Computed values

Crystal & Symmetry & System & experiment & Method & Result \\
\hline
trigonal Hf$_{8}$N(0001) surface & P-3m1, #164 & - & - & DFT-r2SCAN & workfunction 4.5 eV \\
sanbornite (BaSi$_{2}$O$_{5}$) & - & - & volume = 15.05 Å³/atom (diffraction) & DFT-HSE06 & volume 15 Å³ per atom \\
triclinic Al$_{5}$Zn$_{4}$CsTe$_{12}$ & #1 & - & - & r2SCAN+rVV10 & volume 31 Å³ per atom \\
rhombohedral CaBi$_{2}$Se$_{4}$ & R-3m, #166 & - & - & G0W0 with spin-orbit coupling & calculated bandgap 0.8 eV \\
BaAlSiO4F & P21/c & - & - & DFT-r2SCAN & net magnetic moment μ 0.0 μ_B/atom \\
monoclinic NaC$_{4}$Bi$_{2}$Se & P2/m, #10 & - & - & r2SCAN+rVV10 & ρ$_{calc}$ 5.74 g cm⁻³; signed distance to the hull of all other phases (positive above) 91 meV per atom; cohesive energy of the solid 5.18 eV/atom; N(E$_{F}$) 0.06 per eV per atom \\
trigonal CaPbMgI$_{6}$ & P312, #149 & - & - & r2SCAN+rVV10 & bulk modulus B$_{0}$ 15 GPa \\
monoclinic CsLiAl$_{2}$Te$_{2}$Se$_{2}$ & C2/m, #12 & - & - & r2SCAN+rVV10 & shear modulus μ 7 GPa; elastic modulus 19 GPa \\
Nb5V13Au9C12 & P3m1 & - & - & DFT-r2SCAN & ΔH$_{f}$ -0.5 eV/atom \\
rhombohedral Sn$_{7}$As$_{18}$ & R-3m, #166 & - & - & r2SCAN+rVV10 & ΔH$_{f}$ 0.0 eV/atom \\
cubic SrLa$_{3}$Al$_{4}$O$_{12}$ & Im-3m, #229 & - & - & DFT-r2SCAN & bulk modulus B$_{0}$ 200 GPa \\
PaPdGa5 & P4/mmm & - & - & DFT-r2SCAN & bulk modulus B$_{0}$ 109 GPa \\
tetragonal ordered Cd$_{0.5}$Zn$_{0.5}$Se & P-4m2, #115 & - & - & HSEsol & net magnetic moment μ 0.0 μ_B/atom \\
KNbO2 & R3m & - & - & DFT-HSE06 & calculated bandgap 2.0 eV \\
Li2TlMgSbSe4 & P63mc & - & - & r2SCAN+rVV10 & volume 24 Å³ per atom \\
trigonal Tl$_{2}$WO$_{6}$(10-11) surface & P321, #150 & - & - & DFT-r2SCAN & γ$_{surf}$ 0.7 J/m² \\
monoclinic AgAu$_{2}$Al$_{3}$O$_{6}$(13-1) surface & C2/m, #12 & - & - & DFT-r2SCAN & γ$_{surf}$ 1.0 J/m² \\
hexagonal NaMoAs & P6$_{3}$/m, #176 & - & - & r2SCAN+rVV10 & area-averaged γ of the equilibrium crystal shape (ECS) 0.46 J/m²; equilibrium morphology flatness 1; elongation of the equilibrium crystal habit 2.79; equilibrium morphology sphericity 0.81; formation energy ΔE$_{f}$ for a 5 nm crystallite -0.251 eV/atom \\
rhombohedral Sc$_{4}$N$_{3}$ & R-3m, #166 & - & - & DFT-r2SCAN & net magnetic moment μ 0.0 μ_B/atom \\
triclinic Sr$_{8}$Ca$_{7}$CrO$_{16}$ & P-1, #2 & - & - & r2SCAN0 & volume 15 Å³ per atom \\
tetragonal Mn$_{4}$MoN$_{5}$ & I4/m, #87 & - & - & DFT-r2SCAN & shear modulus μ 119 GPa; elastic modulus 303 GPa \\
tetragonal ZrFe$_{2}$Si$_{2}$(103) surface & I4/mmm, #139 & - & - & DFT-r2SCAN & workfunction 4.3 eV \\
rhombohedral Li$_{2}$Ni$_{2}$Ga$_{3}$ & R-3m, #166 & - & - & DFT-r2SCAN & shear modulus μ 57.7 GPa; elastic modulus 143 GPa \\
monoclinic CsNaMnAs$_{2}$O$_{6}$ & P2$_{1}$, #4 & - & - & r2SCAN+U & shear modulus μ 11 GPa; elastic modulus 31 GPa \\
monoclinic Cs$_{2}$GaNbSe$_{5}$ & C2, #5 & - & - & r2SCAN+rVV10 & net magnetic moment μ 0.0 μ_B/atom \\
cubic Ac$_{2}$O$_{3}$ & Ia-3, #206 & - & - & DFT-HSE06 & calculated bandgap 4.0 eV \\
YRhMoO6 & P21/c & (031) surface & - & DFT-r2SCAN & molecular adsorption energy of H$_{2}$O with the functional used -1.55 eV \\
triclinic Zn$_{23}$N$_{16}$ & P1, #1 & - & - & DFT-r2SCAN & ΔH$_{f}$ 0.0 eV/atom \\
tetragonal Ag$_{7}$CuP$_{8}$N$_{16}$ & P-4, #81 & - & - & r2SCANh & ΔH$_{f}$ -0.2 eV/atom \\
orthorhombic Mn$_{2}$Co$_{2}$Ni$_{2}$SnGe & Amm2, #38 & - & - & DFT-r2SCAN & ρ$_{calc}$ 8.60 g cm⁻³; signed distance to the hull of all other phases (positive above) 79 meV per atom; cohesive energy of the solid 4.23 eV/atom; N(E$_{F}$) 0.30 per eV per atom \\
hexagonal LaCuSi(20-23) surface & P6$_{3}$/mmc, #194 & - & - & DFT-r2SCAN & γ$_{surf}$ 1.2 J/m² \\
monoclinic Lu$_{2}$HfSnS$_{6}$(001) surface & C2/m, #12 & - & - & r2SCAN+rVV10 & γ$_{surf}$ 0.2 J/m² \\